Computed values

Task: estimate the SCAN+rVV10 result for YAuS2 (No. 166).
Answer: formation energy per atom -1.5 eV/atom

Task: estimate the LDA result for Nb2V3Zn (Amm2).
Answer: density of states within about 0.4 eV of the Fermi energy 1.151 states/eV per atom

Q: What does LDA give for Hf2CGe (R3m)?
A: The V/N is 15 Å³/atom.

Task: estimate the PBEsol result for Hf2TiN (No. 194) (remark: without LO-TO splitting).
Answer: maximum zone-center phonon frequency (no LO-TO splitting) 505 cm⁻¹

Q: What does r2SCAN give for Mn4FeNi3 (No. 42) (remark: doubtful: the cell isn't fully relaxed)?
A: The V/N is 12 Å³/atom.

Q: What does r2SCAN give for Cs2TiCl4Br2 (No. 12)?
A: The lowest zone-center optical phonon frequency (negative if imaginary) is 36.12 cm⁻¹, the mean high-frequency relative permittivity is 3.332 and the static refractive index n(0) averaged over directions is 1.825.

Task: estimate the HSE06 result for FrK2F3 (No. 164) (+2.4% strain along [0001], no Poisson relaxation).
Answer: calculated energy gap 7.0 eV

Task: estimate the HSE06 result for BaSi2 (P4332) (+1.5% uniaxial strain along [001]) (remark: without LO-TO splitting).
Answer: maximum zone-center phonon frequency (no LO-TO splitting) 365 cm⁻¹
In the lab, BaSi2 (orthorhombic, Pnma) shows a highest zone-centre phonon of 486 cm⁻¹ (film, Raman microscopy).

Q: What does SOGGA11 give for MgCu2SiS2Se2 (No. 42)?
A: The hole conductivity effective mass (directional harmonic mean) is 0.503 m_0.

Task: estimate the PET-MAD-S 1.6 (machine-learned potential) result for KPd2P2 (I4/mmm).
Answer: B_0 31 GPa

Q: What does PET-OMAD-S (machine-learned potential) give for W2B (ditungsten boride) (No. 140) (under uniaxial strain of +4.5% in the [100] direction)?
A: The lowest zone-center optical phonon frequency (negative if imaginary) is 16.82 cm⁻¹.

Q: What does LAK give for ScVN2 (No. 166) (remark: doubtful: it includes the strain energy of another functional's geometry)?
A: The formation energy per atom is -1.6 eV/atom.

Q: What does HISS give for Mg5O2Te3 (No. 119)?
A: The V/N is 22 Å³/atom.

Q: What does r2SCAN give for SrRu2O6 (P-31m) (-1.5% biaxial strain in the (0001) plane)?
A: The (0001) out-of-plane strain is 2.304 %.

Task: estimate the r2SCAN result for CdZn5STe4Se (No. 8).
Answer: formation energy per atom -0.6 eV/atom

Q: What does r²SCAN+rVV10 give for ordered In0.25Ga0.75P0.25Sb0.75 (No. 156) (under uniaxial strain of +2% in the [0001] direction)?
A: The strain energy is 4.048 meV per atom and the σ_uniaxial (tensile > 0) is 2.320 GPa.

Task: estimate the PBEsol result for Zn7S3Te4 (No. 44) (+3% shear deformation between [001] and [100]).
Answer: lowest zone-center optical phonon frequency (negative if imaginary) 36.52 cm⁻¹

Task: estimate the PBEsol result for Nb3Al5As (No. 5).
Answer: lowest zone-center optical phonon frequency (negative if imaginary) 87.04 cm⁻¹

Q: What does PBE0 give for BeZn2STe2 (P63mc)?
A: The calculated energy gap is 2.1 eV.

Task: estimate the MACE-MPA-0+D3(BJ) (machine-learned potential) result for Sr2P2O7 (C2/m).
Answer: V/N 15 Å³/atom
As measured, Sr2P2O7 (Pna21) has a volume of 14.42 Å³/atom (diffraction).

Task: estimate the PET-OMat-S (machine-learned potential) result for ordered PbGe0.5Si3.5 (No. 44).
Answer: V/N 24 Å³/atom

Q: What does r2SCAN give for RbLi2F3 (I4/mmm) (remark: without LO-TO splitting)?
A: The maximum zone-center phonon frequency (no LO-TO splitting) is 475 cm⁻¹.

Task: estimate the HSE06 result for SrCoZn6 (No. 123).
Answer: net magnetization 0.2 μ_B/atom

Task: estimate the HSE06 result for Rb2PbCd2S4 (No. 12).
Answer: calculated energy gap 2.4 eV